* Al$_{2}$Se$_{5}$Zn$_{2}$ in P2$_{1}$, monoclinic: HSE06 calculated minimum direct band gap 3.10 eV
* H$_{6}$MgNa$_{2}$Ru in Fm$\bar{3}$m, cubic: HSE06 calculated minimum direct band gap 2.71 eV, calculated fundamental gap including spin–orbit effects 2.64 eV
* Al$_{3}$Sb$_{3}$Te$_{2}$Zn$_{2}$ in Imm2, orthorhombic: r2SCAN+rVV10 calculated minimum direct band gap 1.75 eV
* AsClZn$_{2}$ in I$\bar{4}$2d, tetragonal: HSE06 calculated minimum direct band gap 2.42 eV, calculated fundamental gap including spin–orbit effects 2.26 eV
* Zn2PN3 in Cmc21: HSE06 calculated minimum direct band gap 4.97 eV
* GeMo$_{2}$Nb$_{2}$S$_{8}$ in Cmce, orthorhombic: r2SCAN calculated minimum direct band gap 1.08 eV, calculated fundamental gap including spin–orbit effects 0.69 eV
* Sc9Ti3N13 in R3: HSE06 calculated minimum direct band gap 2.08 eV
* Bi2Si2O7 in C2/m: HSE06 calculated minimum direct band gap 3.54 eV, calculated fundamental gap including spin–orbit effects 3.00 eV
* Bi$_{2}$Ge$_{2}$S$_{5}$ in P$\bar{3}$m1, trigonal: HSE06 calculated minimum direct band gap 0.98 eV
* O$_{13}$Sr$_{5}$V$_{3}$ in P$\bar{6}$, hexagonal: HSE06 calculated minimum direct band gap 3.76 eV, calculated fundamental gap including spin–orbit effects 3.73 eV
* Nd$_{8}$Ni$_{8}$Sb$_{8}$Sr$_{3}$Te$_{3}$ in Imm2, orthorhombic: HSE06 (remark: 4f levels left out) calculated minimum direct band gap 0.54 eV, calculated fundamental gap including spin–orbit effects 0.38 eV
* Cr2GeO6 in Pnma: r2SCAN calculated minimum direct band gap 0.39 eV
* Ge$_{2}$KNaO$_{5}$ in P2$_{1}$/c, monoclinic: r2SCANh calculated minimum direct band gap 4.71 eV, calculated fundamental gap including spin–orbit effects 4.71 eV, density ρ 3.37 g/cc
* O$_{5}$TiW in Pnma, orthorhombic: r2SCANh calculated minimum direct band gap 3.60 eV, density ρ 4.45 g/cc, ΔE vs. competing phases 48 meV per atom
* H$_{6}$NaRb$_{2}$Y in Fm$\bar{3}$m, cubic: HSE06 calculated minimum direct band gap 4.14 eV, calculated fundamental gap including spin–orbit effects 3.84 eV
* Ba$_{4}$SeSiTe in I2$_{1}$2$_{1}$2$_{1}$, orthorhombic: HSE06 calculated minimum direct band gap 0.93 eV
* AsBSi$_{2}$ in I$\bar{4}$2d, tetragonal: HSE06 calculated minimum direct band gap 0.63 eV, calculated fundamental gap including spin–orbit effects 0.58 eV
* I-Cu2WS4 in I-42m: HSE06 calculated minimum direct band gap 2.80 eV, calculated fundamental gap including spin–orbit effects 2.45 eV [experimental value: optical gap = 2.1 eV (roughly, at an unstated temperature, by diffuse reflectance, on a powder)]
* FLiO$_{3}$U in Pnma, orthorhombic: HSE06 calculated minimum direct band gap 3.63 eV
* pyrochlore La2Hf2O7 in Fd-3m: HSEsol calculated minimum direct band gap 5.85 eV, calculated fundamental gap including spin–orbit effects 5.77 eV, density ρ 8.14 g/cc, ΔE vs. competing phases -69 meV per atom [experimental value: density = 7.84 g/cm³ (pyrochlore); La2Hf2O7 (Fd-3m): band gap = 5.6 eV (film, photoconductivity)]
* Cr$_{2}$FeN$_{3}$ in C2/m, monoclinic: r2SCAN calculated minimum direct band gap 0.27 eV
* Cs2Mg3S4 in Ibam: HSE06 calculated minimum direct band gap 4.57 eV, calculated fundamental gap including spin–orbit effects 4.53 eV
* K2HgSe in Fm-3m: r2SCANh calculated minimum direct band gap 2.66 eV, calculated fundamental gap including spin–orbit effects 2.41 eV, density ρ 4.74 g/cc, ΔE vs. competing phases 50 meV per atom
* BeO$_{9}$Si$_{4}$ in C2, monoclinic: HSE06 calculated minimum direct band gap 7.73 eV, density ρ 2.59 g/cc, ΔE vs. competing phases 27 meV per atom
* O$_{5}$Sc$_{2}$Ti in P1, triclinic: HSE06 calculated minimum direct band gap 5.14 eV
* CuS$_{3}$Ta in Pnma, orthorhombic: HSE06 calculated minimum direct band gap 1.18 eV [experimental value: band gap = 1.24 eV (photoluminescence)]
* orthorhombic silicon diphosphide in Pnma, orthorhombic: HSE06 calculated minimum direct band gap 2.15 eV, density ρ 2.23 g/cc [experimental value: smallest direct gap = 2.26 eV (orthorhombic layered, polarisation-resolved reflectance contrast)]
* GeNa$_{3}$Se$_{2}$Te in P2$_{1}$/c, monoclinic: HSE06 calculated minimum direct band gap 2.61 eV, calculated fundamental gap including spin–orbit effects 2.46 eV
* NaNi2CoO4 in P21/m: r2SCAN+U+rVV10 calculated minimum direct band gap 2.63 eV
* copper metasilicate (CuSiO$_{3}$) in P$\bar{1}$, triclinic: r2SCAN+U+rVV10 calculated minimum direct band gap 2.26 eV [experimental value: CuSiO3 (dehydrated dioptase, R-3): band gap = 3.52 eV (powder, 300 K, UV-VIS reflectance)]
* Na$_{2}$SbTl in Fm$\bar{3}$m, cubic: HSE06 calculated minimum direct band gap 0.82 eV
* lanthanum fluoride selenide (LaSeF) in P6$_{3}$/mmc, hexagonal: HSE06 calculated minimum direct band gap 2.62 eV, calculated fundamental gap including spin–orbit effects 2.46 eV, density ρ 6.21 g/cc, ΔE vs. competing phases -10 meV per atom [experimental value: band gap = 2.81 eV (powder, diffuse reflectance)]